Calculated properties

| Crystal | Symmetry | System | Theory | Remark | Formation energy [eV/atom] | expt. |
|---|---|---|---|---|---|---|
| ordered MoS0.5Se1.5 | P-6m2 | - | PBE+D3(BJ) | - | -0.8 | - |
| Ag1 Fe1 K1 O2 | Cccm | - | PBE+U | - | -1.1 | - |
| In6 P1 Sb5 | P-4m2 | - | PET-OMat-S (machine-learned potential) | - | -0.1 | - |
| Sn1 Ta1 Te6 Ti1 | - | atomically thin sheet | GGA-PBEsol | - | -0.3 | - |
| VTaC2 | P2/m | - | LDA | - | -0.6 | - |
| Al3 Ga2 N6 Sc1 | P3m1 | - | GGA-PBE | - | -1.1 | - |
| zinc-blende ZnS | - | - | rev-vdW-DF2 | doubtful: it includes the strain energy of another functional's geometry | -0.9 | formation enthalpy = -206.1 kJ/mol, or -1.068 eV/atom |
| Ge2 In2 O5 | P-3m1 | - | GGA-PBE | doubtful: it includes the strain energy of another functional's geometry | -1.0 | - |
| rock-salt AlP | Fm-3m | - | GGA-PBE | - | -0.3 | AlP (zincblende, F-43m): formation enthalpy = -164.4 kJ/mol (298.15 K) |
| Al4 As5 Ga2 N1 | P3m1 | - | PET-OMAD-S (machine-learned potential) | - | -0.3 | - |
| BaSb2 | P21/m | - | PET-OMat-S (machine-learned potential) | - | -0.7 | - |
| Al3 As2 Ga1 P2 | R3m | - | rSCAN | - | -0.6 | - |
| B2 ScPt | - | - | LDA | - | -1.2 | formation enthalpy = -209.6 kJ/mol |
| ordered Ge1.5Si1.5N4 | C2 | - | GGA-PBE | doubtful: it includes the strain energy of another functional's geometry | -0.5 | - |
| Hf1 Mo1 Te4 | P-6m2 | - | GGA-PBE | doubtful: it includes the strain energy of another functional's geometry | -0.4 | - |
| Mo2 Nb2 S7 Se1 | P3m1 | - | optB88-vdW | doubtful: it includes the strain energy of another functional's geometry | -1.1 | - |